Computed values

DFT (PBEsol) gives Ba2NbSnO6 (P4/mmm) a computed E_gap of 0.0 eV.
PET-OMat-S+D3(BJ) (machine-learned potential) predicts that W2Se3Te (P-3m1) (P-3m1 ordering, 5% unlike pairs) has a V/N of 21 Å^3/atom.
r2SCAN meta-GGA predicts that Mg2ZrSiO6 (R3) (remark: doubtful: it includes the strain energy of another functional's geometry) has an E_f of -3.2 eV atom⁻¹.
DFT (PBEsol) predicts that GaAl3N4 (Pm) (Pm ordering, 38% unlike pairs) has a V/N of 11 Å^3/atom.
optB88-vdW predicts that LiCH3O3 (Pna21) (-1.5% biaxial strain in the (001) plane, other dimensions held) (remark: doubtful) has a directionally averaged hole effective mass (harmonic mean) of 4.888 m₀.
DFT (PBEsol) gives Al4N3P (P3m1) (remark: doubtful: it includes the strain energy of another functional's geometry) an E_f of -0.7 eV atom⁻¹.
In the lab, BaBiO3 (orthorhombic) shows a density of 7.88 g/cm³. DFT (PBEsol) predicts that BaBiO3 (Pm-3m) (started as R32) has a crystal density of 7.879 g/cm3, a mean nearest-neighbor separation of 2.363 Å, an a of 4.364 Å and a smallest separation between any bismuth atom and another atom of 2.182 Å.
PET-OMat-S (machine-learned potential) predicts that La2ScAlN4 (R3m) has a lowest q = 0 optical phonon frequency ν_opt (minus sign if imaginary) of -59.66 cm-1.
PBE+U predicts that AgCoBiO4 (R-3) has a net spin moment of 0.0 μB/atom.
DFT-LDA predicts that Mg2CuO2Cl2 (I4/mmm) (remark: doubtful: it relaxed to a cell whose proportions differ from the given one's by over 8%) has a near-Fermi-level density of states (DOS, window half-width ≈ 0.2 eV) of 0.145 states/eV per atom.
DFT (PBEsol) predicts that a sheet of ZrSeTe (+0.8% uniaxial strain in its plane, at right angles to a shortest lattice vector) has a mean nearest-neighbor separation of 2.735 Å, a thickness excluding van der Waals radii of 3.375 Å, a shortest bond length from Te to its first coordination sphere of 2.898 Å, a distance from Te to its farthest first-shell neighbor of 2.902 Å and a resulting in-plane strain in the transverse direction of -0.120 %.
HSE06@PBE gives a two-dimensional crystal of Ge2SeTe (strained +2% along both in-plane axes) an ionization potential (IP) of 4.6 eV.
PET-OMat-S (machine-learned potential) gives TaNb2P3 (Amm2) an E_f of -1.0 eV atom⁻¹.
PBE+D3 gives GeSiO4 (P21) a V/N of 14 Å^3/atom.
r2SCAN meta-GGA gives zinc metasilicate (ZnSiO3) (C2/m) (+1% uniaxial deformation along [010]) a computed min. direct gap of 3.573 eV.
DFT (PBE) predicts that omega-hafnium metal (remark: without LO-TO splitting) has an ω_max(Γ) of 111 cm-1.
WC gives V3S2 (R32) a computed E_gap of 0.0 eV.
DFT-LDA gives Si2GeC (Cm) a near-Fermi-level density of states (DOS, window half-width ≈ 0.2 eV) of 0.104 states/eV per atom.
PBE+D3(BJ) predicts that TaNbS2Se2 (P3m1) has a near-Fermi-level density of states (DOS, window half-width ≈ 0.2 eV) of 0.830 states/eV per atom.
Experiment gives unstrained Cu3NbS4 (P-43m) a volume of 20.80 Å³/atom (294 K, diffraction). DFT (PBEsol) predicts that sulvanite-type copper niobium sulfide (+1% uniaxial deformation along [001]) has a V/N of 20 Å^3/atom.
HSE06 hybrid DFT gives Ba2PbTi3O9 (P-3m1) a computed min. direct gap of 3.448 eV.
DFT-LDA predicts that Co5Pt2Cu (P3m1) (+1.5% biaxial strain in the (0001) plane) has a near-Fermi-level density of states (DOS, window half-width ≈ 0.2 eV) of 0.939 states/eV per atom, a spin polarization near the Fermi level of -59.30 % and a largest local spin magnetic moment μ_spin of 1.831 μ_B.
PBE+D3(BJ) predicts that La3Pb (Pm-3m) (remark: doubtful) has a Fermi velocity averaged over the Fermi surface of 3.102 10⁵ m/s.
PBE+D3(BJ) predicts that HfSeTe (P3m1) has a near-Fermi-level density of states (DOS, window half-width ≈ 0.2 eV) of 0.221 states/eV per atom and a Fermi velocity averaged over the Fermi surface of 4.167 10⁵ m/s.
rigid-ion Morse (force field) gives Zn2Sc3AlO8 (R-3m) (-1% biaxial strain in the (0001) plane) a strain-induced change in total energy of 2.384 meV/atom and an avg. in-plane stress (+ = tension) of -3.443 GPa.
DFT-LDA gives LiGaSiO4 (I212121) (P = 3 GPa) (remark: doubtful) a directionally averaged hole effective mass (harmonic mean) of 4.275 m₀.
DFT (PBEsol) gives PtPd3Ni2Si3 (Amm2) (-2% uniaxial deformation along [001]) a computed E_gap of 0.0 eV.
PBE+D3(BJ) predicts that W4SeS7 (R3m) ((0001) plane strained biaxially by +1%) has a strain-induced change in total energy of 3.143 meV/atom and an avg. in-plane stress (+ = tension) of 2.802 GPa.
DFT (PBEsol) predicts that potassium hexaiodotellurate(IV) (K2TeI6) (Fm-3m) has a V/N of 42 Å^3/atom.
AM05 predicts that VSnS4 (Cmmm) (remark: without LO-TO splitting) has an ω_max(Γ) of 358 cm-1.
LAK gives Ge2ZrHfO6 (Pmm2) a computed min. direct gap of 2.358 eV.
vdW-DF-cx gives Cs2PbO3 (Cmc21) a V/N of 22 Å^3/atom.